formula  space group  system  method  remark  result  experiment
Co3Se4  C2/m  -  r2SCAN+rVV10  -  volumetric mass density 7.05 g/cm3; cohesive energy 4.00 eV per atom; density of states at the Fermi level 0.13 per eV per atom  Co3Se4 (bornhardtite, Fd-3m): density = 6.166 g/cm³ (calculated from X-ray cell)
HfO5Pd2  P2/m  -  r²SCAN  -  ΔHf -1.6 eV per atom  -
B2Co3O6 kotoite  -  -  r2SCAN+U  -  shear modulus 64 GPa; Young's modulus E 168 GPa  -
FeHfNiO5  Pca21  -  r2SCAN+U+rVV10  -  ΔHf -2.2 eV per atom  -
Ni2O7V2  Fdd2  -  HSE  -  HSE06 mean altermagnetic band splitting 0.050 eV  -
N2TiY2  Cm  -  r²SCAN  -  volumetric mass density 5.36 g/cm3; energy relative to competing phases 31 meV atom⁻¹; cohesive energy 6.08 eV per atom; density of states at the Fermi level 0.26 per eV per atom  -
Ag2HgGeTe4  I-42m  -  r2SCAN+rVV10  -  compression modulus 46 GPa  -
MnRuO4  I41md  -  r2SCAN+U  -  compression modulus 238 GPa  -
(20-25)-oriented Li2NbO6Ru surface  R3  -  r²SCAN  may be polar  E_surf 1.3 J/m²  -
Sr2SnWO6  P-3  -  r²SCAN  -  volumetric mass density 6.72 g/cm3; energy relative to competing phases 63 meV atom⁻¹; cohesive energy 5.80 eV per atom; density of states at the Fermi level 0.08 per eV per atom  -
Mn2GeSe5  P-3  -  r2SCAN+rVV10  -  average volume per atom 22 A^3/atom  -
ordered CuTe0.5S1.5  P-1  nonmagnetic calculation  r2SCAN+rVV10  -  volumetric mass density 4.75 g/cm3; cohesive energy 3.47 eV per atom  -
Ni3P3V  Pmn21  -  r2SCAN+rVV10  -  volumetric mass density 6.23 g/cm3; energy relative to competing phases 77 meV atom⁻¹; cohesive energy 4.90 eV per atom; density of states at the Fermi level 0.49 per eV per atom  -
Au2Ga2O4Si  P-3m1  -  r²SCAN  -  average volume per atom 13 A^3/atom  -
Al5Ca2F19  P-1  -  r²SCAN  -  volumetric mass density 3.23 g/cm3; energy relative to competing phases 26 meV atom⁻¹; cohesive energy 5.42 eV per atom  -
MnFe2IrO6  I212121  -  r2SCAN+U  -  net spin moment 0.1 Bohr magnetons per atom  -
Ge6Ni  R-3m  -  r²SCAN  -  volumetric mass density 5.78 g/cm3; energy relative to competing phases 108 meV atom⁻¹; cohesive energy 3.96 eV per atom; density of states at the Fermi level 0.19 per eV per atom  -
CoVWN4  Pmma  -  r²SCAN  -  average volume per atom 10 A^3/atom  -
CCl2N2S2  P21/m  -  r2SCAN+D4  -  ΔHf 0.1 eV per atom  -
Co3Ni4Pd  R-3m  -  r²SCAN  -  ΔHf 0.1 eV per atom  -
ReSSe  P-1  -  HSE  -  calculated band gap 1.8 eV  ReSSe (alloy, P-1): optical gap = 1.39 eV (exciton peak in optical absorption)
RbNiMoO4F  C2/c  -  r²SCAN  -  volumetric mass density 4.42 g/cm3; cohesive energy 5.02 eV per atom  -
Co2Au2O5  P42mc  -  r2SCAN+U  -  ΔHf -0.6 eV per atom  -
CsMnTe2  I-4m2  -  HSE  -  average volume per atom 39 A^3/atom  -